First-principles data

Crystal & Symmetry & Case & Functional & Remark & Result & experiment \\
\hline
tetragonal LiO (lithium peroxide) & P4_2/mnm & -3% biaxial strain in the (001) plane & PET-MAD-S 1.6 (machine-learned potential) & - & cell volume per atom 9.3 Å³/atom & unstrained LiO (P63/mmc): volume = 8.47 Å³/atom (diffraction) \\
tetragonal Ag2ZnCl4 (silver zinc chloride) & I-42m & - & HSE & - & calculated energy band gap 3.85 eV & - \\
hexagonal Zr2Zn2GaGe (zirconium zinc gallium germanide) & P-6m2 & - & PET-OMAD-S (machine-learned potential) & - & G_Hill 65.91 GPa; Young's modulus (Voigt–Reuss–Hill average) 166.0 GPa; C11 215.6 GPa; C12 70.62 GPa; C13 86.09 GPa; C33 136.9 GPa & - \\
Cu3Au-type TiIr3 & - & +2% biaxial strain in the (001) plane, other dimensions held & LDA & - & minimum optical phonon frequency ω_min at the Γ point (imaginary modes negative) 121.1 cm^-1 & - \\
rhombohedral Al5 N2 P3 & R3m & - & GW (G₀W₀@HSE06) & - & calculated minimum direct band gap 1.241 eV & - \\
monoclinic Li4AgAu3S4 (lithium silver gold sulfide) & C2/m & - & EV93 & - & hole effective mass (harmonic mean over directions) 0.477 mₑ & - \\
Cs2ZnSiTe4 & I-42m & - & PET-OMat-S (machine-learned potential) & - & G_Hill 7.90 GPa; Young's modulus (Voigt–Reuss–Hill average) 20.22 GPa; C11 25.80 GPa; C12 10.46 GPa; C13 3.79 GPa; C33 53.98 GPa & - \\
rhombohedral LaInTe2 (lanthanum indium telluride) & R3m & - & LDA & - & cell volume per atom 34.7 Å³/atom & - \\
rhombohedral As4Se3 (tetraarsenic triselenide) & R-3m & at 3 GPa & HSE06+D3(BJ) & - & calculated energy band gap 0.00 eV & - \\
orthorhombic C1 Ca3 Se1 Si2 & Cmmm & - & TPSS & - & electronic DOS in a window of about ±0.4 eV centered on the Fermi energy 0.236 states/eV per atom & - \\
monoclinic ordered Al0.25Ga0.75P0.25As0.25Sb0.5 & Pm & - & HSE03 & - & cell volume per atom 25.3 Å³/atom & - \\
rhombohedral As4 B3 Ga1 & R3m & at 10 GPa & GGA-PBEsol & - & minimum optical phonon frequency ω_min at the Γ point (imaginary modes negative) 55.72 cm^-1 & - \\
CsScTe2 & C2/c & - & LDA & - & conduction-band effective mass 1.61 mₑ & - \\
tetragonal ordered In0.5Ga0.5BN2 & I-42m & +0.8% uniaxial strain along [001] & GGA-PBEsol & - & calculated minimum direct band gap 1.882 eV & - \\
Fr2Li3Cl5 & C2/m & - & HSE & - & calculated energy band gap 6.05 eV & - \\
hexagonal Ba1 Ca1 O1 S1 & P6_3mc & - & SevenNet-l3i5 (machine-learned potential) & - & cell volume per atom 26.5 Å³/atom & - \\
monoclinic ordered Ga0.25Al0.75P0.75Sb0.25 & Cm & -1% uniaxial strain along [010] & r²SCAN-L & - & cell volume per atom 22.2 Å³/atom & - \\
orthorhombic SrNaN (strontium sodium nitride) & Cmcm & - & optB88-vdW & - & E_f -0.31 eV/atom & - \\
ScNaS2 & R-3m & - & LDA & - & calculated minimum direct band gap 2.306 eV & - \\
BiNbO4 & C2/c & +1% biaxial strain in the (001) plane & SCAN & - & calculated energy band gap 2.97 eV & unstrained BiNbO4 (phase not stated): band gap = 2.6 eV \\
TiV5Sb2 & P-4m2 & - & HSE & without LO-TO splitting & highest-frequency Γ mode without LO–TO splitting 350 cm^-1 & - \\
rhombohedral ordered Mg0.5Zn0.5Se & R-3m & -1.2% biaxial strain in the (10-10) plane & r²SCAN & - & cell parameter along the c axis 18.45 Å; density 5.313 g cm⁻³; average nearest-neighbour interatomic distance 2.651 Å; shortest Zn–neighbor distance in the first coordination shell 2.630 Å; d_max from Zn to its first coordination shell 2.716 Å; perpendicular strain ε⊥ along the (10-10) normal 0.974 % & - \\
rhombohedral As1 I6 In1 Na2 & R3 & - & TASK & - & hole effective mass (harmonic mean over directions) 0.267 mₑ & - \\
monoclinic ordered CdS0.75Se0.25 & Cm & - & PET-OMat-S (machine-learned potential) & without LO-TO splitting & highest-frequency Γ mode without LO–TO splitting 271 cm^-1 & - \\